Calculations on ilmenite-type ZnGeO3 (R-3) with rigid-ion Morse (force field) yield a c44 of 56.96 GPa.

In the lab, Ta (Im-3m) shows a C44 of 82.5 GPa (single crystal, 293 K, adiabatic). With PBE, we obtain for α-Ta a c44 of 75.65 GPa.

With SevenNet-l3i5 (machine-learned potential), we obtain for EuCoPdAl9 (P-6m2) a c44 of 28.68 GPa, a Poisson's ratio (Voigt–Reuss–Hill average) of 0.367, a longitudinal sound velocity vl (polycrystalline) of 5.225 km s⁻¹, an aggregate shear-wave velocity VS of 2.391 km s⁻¹ and an elastic Debye temperature θD of 304.8 K.

With PET-OMat-S (machine-learned potential), we obtain for In3GaAl2N6 (P3m1) a c44 of 60.62 GPa, a Poisson's ratio (Voigt–Reuss–Hill average) of 0.286, a Vickers hardness HV from an empirical formula of 10.87 GPa, a longitudinal sound velocity vl (polycrystalline) of 6.510 km s⁻¹, an aggregate shear-wave velocity VS of 3.563 km s⁻¹ and an elastic Debye temperature θD of 497.0 K.

In the lab, Mo (Im-3m) shows a C44 of 109 GPa (single crystal, 293 K), a Poisson's ratio of 0.307, a longitudinal speed of sound of 6250 m/s (bcc), a transverse speed of sound of 3350 m/s (298 K) and a Debye temperature of 450 K (calorimetric, low-temperature limit). Calculations on body-centered cubic Mo with r2SCAN+rVV10 yield a c44 of 109.8 GPa, a Poisson's ratio (Voigt–Reuss–Hill average) of 0.298, a longitudinal sound velocity vl (polycrystalline) of 6.665 km s⁻¹, an aggregate shear-wave velocity VS of 3.575 km s⁻¹ and an elastic Debye temperature θD of 475.7 K.

In the lab, SnO2 (P42/mnm) at ambient pressure shows a C44 of 103.1 GPa (single crystal, 300 K). With MACE-MPA-0+D3(BJ) (machine-learned potential), we obtain for rutile SnO2 (P42/mnm) (at 8 GPa) a c44 of 95.68 GPa.

With PET-OMAD-S (machine-learned potential), we obtain for CuIr (P-6m2) a c44 of 67.77 GPa, a Poisson's ratio (Voigt–Reuss–Hill average) of 0.329, a longitudinal sound velocity vl (polycrystalline) of 4.810 km s⁻¹, an aggregate shear-wave velocity VS of 2.429 km s⁻¹ and an elastic Debye temperature θD of 345.1 K.

Calculations on ZnSnO3 (R32) with rigid-ion Morse (force field) yield a c44 of 74.65 GPa, a Poisson's ratio (Voigt–Reuss–Hill average) of 0.296, a longitudinal sound velocity vl (polycrystalline) of 6.144 km s⁻¹, an aggregate shear-wave velocity VS of 3.308 km s⁻¹ and an elastic Debye temperature θD of 492.3 K.

Calculations on ZrTaCN (P4/mmm) with PET-MAD-S 1.6 (machine-learned potential) yield a c44 of 117.2 GPa, a Poisson's ratio (Voigt–Reuss–Hill average) of 0.235, a longitudinal sound velocity vl (polycrystalline) of 6.356 km s⁻¹, an aggregate shear-wave velocity VS of 3.740 km s⁻¹ and an elastic Debye temperature θD of 543.0 K.

With PBE+D3(BJ), we obtain for ScInSe3 (P3m1) a c44 of -1.02 GPa.

Calculations on Zr4CrC2N3 (I4/mmm) with SevenNet-0 (machine-learned potential) yield a c44 of 93.45 GPa, a Poisson's ratio (Voigt–Reuss–Hill average) of 0.283, a longitudinal sound velocity vl (polycrystalline) of 7.392 km s⁻¹, an aggregate shear-wave velocity VS of 4.064 km s⁻¹ and an elastic Debye temperature θD of 588.4 K.

With PBEsol, we obtain for AgNaO (P4/mmm) a c44 of 20.26 GPa, a Poisson's ratio (Voigt–Reuss–Hill average) of 0.266, a longitudinal sound velocity vl (polycrystalline) of 4.491 km s⁻¹, an aggregate shear-wave velocity VS of 2.537 km s⁻¹ and an elastic Debye temperature θD of 337.2 K.

Calculations on ScGa2N3 (P3m1) with PET-OMat-S (machine-learned potential) yield a c44 of 45.70 GPa, a Poisson's ratio (Voigt–Reuss–Hill average) of 0.300, a longitudinal sound velocity vl (polycrystalline) of 6.994 km s⁻¹, an aggregate shear-wave velocity VS of 3.737 km s⁻¹ and an elastic Debye temperature θD of 532.0 K.

With SevenNet-l3i5 (machine-learned potential), we obtain for Ge7Si3 (R3m) a c44 of 31.30 GPa.

With MACE-MPA-0 (machine-learned potential), we obtain for Ba2AlTaO6 (P4/mmm) a c44 of 115.6 GPa.

With PET-OMat-S (machine-learned potential), we obtain for CoTiAl2 (R3m) a c44 of 23.33 GPa, a Poisson's ratio (Voigt–Reuss–Hill average) of 0.418, a longitudinal sound velocity vl (polycrystalline) of 5.317 km s⁻¹, an aggregate shear-wave velocity VS of 1.994 km s⁻¹ and an elastic Debye temperature θD of 275.2 K.